| crystal | space group | case | method | remark | mean atomic volume [Å³/atom] | experimental value |
|---|---|---|---|---|---|---|
| Sn2ZrS2Se4 | C2/m | - | PET-OMAD-S+D3(BJ) (machine-learned potential) | - | 23 | - |
| Ta4AlGe | I422 | - | PET-MAD-S 1.6 (machine-learned potential) | - | 17 | - |
| HfMnF6 | R-3 | - | r²SCAN+rVV10 | doubtful: it relaxed to a cell whose proportions differ from the given one's by over 8% | 14 | - |
| Al2Ga4NSb5 | P3m1 | - | SevenNet-0 (machine-learned potential) | - | 27 | - |
| magnesite (MgCO3) | R-3c | (0001) in-plane biaxial strain of +1.5% | PET-OMat-S (machine-learned potential) | - | 10 | unstrained MgCO3 (R-3c): volume = 9.32 Å³/atom (diffraction) |
| BaCuGe3 | Fmm2 | - | SOGGA11 | - | 22 | - |
| Ga2AsSb | Cm | - | DFT-LDA | - | 25 | - |
| Ba2ZrSnO6 | Fm-3m | at 2 GPa | optB88-vdW | - | 14 | - |
| LaTaO4 | Cmc21 | - | MACE-MPA-0+D3(BJ) (machine-learned potential) | - | 14 | volume = 13.61 Å³/atom (diffraction) |
| Nb5Hf2 | R-3m | - | BEEF-vdW | - | 19 | - |
| Al2Ga4P3As3 | P-4m2 | uniaxial strain ε = +3% along [100] | GFN1-xTB (tight binding) | - | 23 | - |
| LuTe | P4/nmm | - | DFT (r2SCAN) | - | 27 | LuTe (Fm-3m): volume = 26.48 Å³/atom (diffraction) |
| NaAsS2 | C2/c | - | DFT (r2SCAN) | - | 23 | NaAsS2 (P21/c): volume = 23.13 Å³/atom (diffraction) |
| AgCuSc2Se4 | Cm | 1.5 GPa | DFT-LDA | - | 20 | - |
| MgAg2Al2 | C2/m | +3.6% biaxial strain in the (001) plane | hybrid DFT (HSE06) | - | 18 | - |
| Sc3IrGa2AlGe2 | Amm2 | - | hybrid DFT (HSE06) | - | 17 | - |
| PtRu2Nb | C2/m | - | DFT (PBEsol) | - | 15 | - |
| Sn2MoHfS8 | C2/m | 0.5 GPa | r²SCAN+SOC | - | 23 | - |
| CuIrSc2 | Fm-3m | - | MACE-MPA-0 (machine-learned potential) | - | 17 | - |
| Bi2ScNaO6 | R3 | - | r²SCAN+D3(BJ) | - | 14 | - |
| Li3As | Pm-3n | - | MACE-MPA-0 (machine-learned potential) | - | 15 | Li3As (P63/mmc): volume = 16.27 Å³/atom (diffraction) |
| InPt2Ba | R-3m | - | DFT-LDA | - | 24 | - |
| Mg3Zn2O5 | R-3m | at 2 GPa | PET-OMAD-S (machine-learned potential) | - | 9 | - |
| ZrCu2Sn | Fm-3m | - | PBEsol+SOC | - | 16 | - |
| PbZnSnS3 | P3m1 | - | DFT (PBEsol) | - | 22 | - |
| Ni4PtZr | F-43m | 7.5 GPa | MACE-MPA-0 (machine-learned potential) | - | 13 | - |
| WMoS2Se2 | Cm | - | GFN1-xTB (tight binding) | doubtful: it relaxed to a cell whose proportions differ from the given one's by over 8% | 18 | - |
| TiRuV2N4 | P3m1 | - | hybrid DFT (HSE06) | - | 10 | - |
| CaRaBaSO6 | F-43m | - | r²SCAN+D3(BJ) | - | 13 | - |
| TaNi | P4/nmm | +1.5% biaxial strain in the (001) plane | DFT (PBEsol) | - | 14 | - |
| Cd4Zn2SeTe5 | P3m1 | (0001) in-plane biaxial strain of +1.5% | DFT (PBEsol) | - | 32 | - |
| MnZn3Se4 | P-42m | - | DFT (PBEsol) | - | 23 | - |